First-principles data

| Formula | Symmetry | Functional | Bulk modulus [GPa] | experimental value |
|---|---|---|---|---|
| La2VAlO6 | P4/mmm | PET-OMat-S (machine-learned potential) | 174 | - |
| Co6ZrSnGe5 | P-6m2, no. 187 | PET-OMat-S (machine-learned potential) | 162 | - |
| Ga2CS | R3m, no. 160 | PET-MAD-S 1.6 (machine-learned potential) | 94 | - |
| Al2TaNbO8 | I-4, no. 82 | MACE-MPA-0 (machine-learned potential) | 196 | - |
| Ti3W3Al2C4 | P3m1 | PET-OMat-S (machine-learned potential) | 208 | - |
| α-cristobalite silicon(IV) oxide | P41212, no. 92 | MACE-MPA-0 (machine-learned potential) | 17 | bulk modulus 16.4 GPa (Hill average of Brillouin-scattering elastic constants) |
| RbH2PO3Te | Cm, no. 8 | MACE-MPA-0 (machine-learned potential) | 18 | - |
| Mg2TiGeO6 | R3, no. 146 | rigid-ion Morse (force field) | 176 | - |